First-principles data

Task: estimate the DFT (PBEsol) result for LiAuNb (Cmme).
Answer: calculated band-gap energy 0.00 eV

Task: estimate the DFT (PBEsol) result for TiCa2O4 (I4/mmm).
Answer: calculated band-gap energy 1.90 eV

Q: What does HSE06 hybrid DFT give for CdAg2SiSe4 (I-42m) (+1% [001] uniaxial strain)?
A: The calculated band-gap energy is 1.34 eV.

Task: estimate the BEEF-vdW result for Ag10PtAu (Fmmm).
Answer: calculated band-gap energy 0.00 eV

Task: estimate the EV93 result for BaHgSe2 (Amm2) (+2% uniaxial strain along [100], other dimensions held).
Answer: calculated band-gap energy 1.48 eV
Experiment gives unstrained BaHgSe2 (Pmc21) a band gap of 1.56 eV (optical diffuse reflectance spectroscopy).

Task: estimate the r²SCAN+rVV10 result for antiperovskite Mn4N (Pm-3m).
Answer: calculated band-gap energy 0.00 eV

Task: estimate the HSE12 result for ordered Sn0.25Si0.25Ge0.5 (R3m) (pressurized to 2 GPa).
Answer: calculated band-gap energy 0.60 eV

Q: What does TM give for Be2HgCd2S5 (R3m)?
A: The calculated band-gap energy is 0.99 eV.